{"formula": "GaInO3(0001) slab", "sg": "R-3", "case": "9.5 Å film", "xc": "PBE", "calculated bandgap energy [eV]": 1.69, "expt.": "bulk GaInO3 (β-Ga2O3 type, C2/m): band gap = 3.3 eV (approximate)"}
{"formula": "BiSb3S6", "case": "two-dimensional (2D) nanosheet", "xc": "HSE06@PBE", "calculated bandgap energy [eV]": 1.83}
{"formula": "wurtzite InP", "xc": "HSE03", "calculated bandgap energy [eV]": 1.15, "expt.": "InP (P63mc): band gap = 1.42 eV (nanostructure, 300 K, photoluminescence)"}
{"formula": "Ag3Na2Cl5(010) slab", "sg": "C2/m", "case": "7.9 Å film", "xc": "PBEsol", "calculated bandgap energy [eV]": 1.95}
{"formula": "Ge3STe2", "sg": "Cm", "xc": "HSE06", "calculated bandgap energy [eV]": 0.72}
{"formula": "W3MoTe8", "case": "two-dimensional (2D) nanosheet", "xc": "PBEsol", "calculated bandgap energy [eV]": 1.19}
{"formula": "rock-salt MgO", "xc": "GLLB-SC", "calculated bandgap energy [eV]": 8.40, "expt.": "band gap = 7.5 eV (rocksalt, approximate value)"}
{"formula": "ScMg3", "case": "(111) thin film, about 8 Å thick", "xc": "revPBE", "calculated bandgap energy [eV]": 0.00}
{"formula": "Cd4SeSTe2", "sg": "Pm", "xc": "HSE06", "calculated bandgap energy [eV]": 1.03}
{"formula": "RuSeTe", "sg": "Pmn21", "xc": "HSE06", "calculated bandgap energy [eV]": 1.33}
{"formula": "Si6GeCSn4", "sg": "C2", "xc": "PBE", "calculated bandgap energy [eV]": 0.00}
{"formula": "Sn3HfTe4S4", "case": "two-dimensional (2D) nanosheet", "xc": "r2SCAN", "calculated bandgap energy [eV]": 0.00}
{"formula": "GaNbO4", "sg": "I-4m2", "xc": "BLYP", "calculated bandgap energy [eV]": 1.81}
{"formula": "ZrHf5N6(100) slab", "sg": "C2/m", "case": "9.7 Å film", "xc": "r2SCAN", "calculated bandgap energy [eV]": 0.00}
{"formula": "TiZrSi2", "case": "(100) thin film, about 7 Å thick (on the ordered crystal's own axes), with Ta for the outermost Ti", "xc": "HSE06", "calculated bandgap energy [eV]": 0.00}
{"formula": "TiSi(010) slab", "sg": "Cmmm", "case": "4.2 Å film", "xc": "r²SCAN+rVV10", "calculated bandgap energy [eV]": 0.00, "expt.": "bulk TiSi (Pnma): band gap = 0 eV (metallic, no gap)"}
{"formula": "GaSe", "sg": "C2/m", "case": "two-dimensional (2D) nanosheet, 2 layers", "xc": "HSE06@PBE", "calculated bandgap energy [eV]": 2.06, "expt.": "GaSe (monolayer, P-6m2): band gap = 3.5 eV (monolayer, film, scanning tunnelling spectroscopy)"}
{"formula": "HfGeTe4", "sg": "Cmc21", "xc": "PBEsol", "calculated bandgap energy [eV]": 0.17, "expt.": "optical gap = 0.6 eV (assuming an indirect gap, at room temperature, from a Tauc plot of absorption)"}
{"formula": "ZnMgO2(11-20) slab", "sg": "R-3m", "case": "6.0 Å film", "xc": "PBE", "calculated bandgap energy [eV]": 1.02, "expt.": "ZnMgO2 (alloy, P63mc): band gap = 4.5 eV (film)"}
{"formula": "Cd2Zn4S3Te3", "sg": "Cm", "xc": "PBE", "calculated bandgap energy [eV]": 0.47}
{"formula": "SbBiSeTe2", "sg": "R3m", "xc": "HSE06@PBE", "remark": "doubtful: the gap is so narrow that the bands may be crossed or inverted", "calculated bandgap energy [eV]": 0.04}
{"formula": "SnGe2SeTe2(010) slab", "sg": "Cm", "case": "8.3 Å film", "xc": "HSE06@PBE", "calculated bandgap energy [eV]": 0.97}
{"formula": "SnGeSTe(010) slab", "sg": "Cm", "case": "4.2 Å film", "xc": "HSE06@PBE", "calculated bandgap energy [eV]": 1.70}
{"formula": "GaAl3P3As", "sg": "R3m", "case": "(11-20) surface, 9.7 Å film", "xc": "HSE06", "calculated bandgap energy [eV]": 1.56}
{"formula": "Sn2S3Se", "sg": "C2/m", "xc": "PBE0", "calculated bandgap energy [eV]": 2.25}
{"formula": "Ta4N5(001) slab", "sg": "I4/m", "case": "8.5 Å film", "xc": "r2SCAN", "calculated bandgap energy [eV]": 0.00}
{"formula": "Al8CuCoRu2", "sg": "P4/mmm", "xc": "LDA", "calculated bandgap energy [eV]": 0.00}
{"formula": "orthorhombic PdS2(010) slab", "case": "5.6 Å film", "xc": "r²SCAN+rVV10", "calculated bandgap energy [eV]": 0.73, "expt.": "bulk PdS2 (Pbca): band gap = 0.7 eV"}
{"formula": "TiHfO4(010) slab", "sg": "P21/m", "case": "3.8 Å film", "xc": "HSEsol", "calculated bandgap energy [eV]": 5.77, "expt.": "TiHfO4 (orthorhombic, Pbcn): optical gap = 3.42 eV (nanostructure, nanocrystalline sputtered film, allowed indirect transition, optical transmission)"}
{"formula": "Au9HgSn2", "sg": "C2", "case": "(100) surface, 13.1 Å film", "xc": "r2SCAN", "calculated bandgap energy [eV]": 0.00}
{"formula": "HfO2", "sg": "Pca21", "case": "(100) surface, 5.2 Å film", "xc": "r2SCAN", "remark": "doubtful: a label or description may not fit the structure that was computed", "calculated bandgap energy [eV]": 4.58, "expt.": "bulk HfO2 (phase not stated): band gap = 5.9 eV"}
{"formula": "MoSeTe", "sg": "R3m", "xc": "HSE06@PBE", "calculated bandgap energy [eV]": 0.92}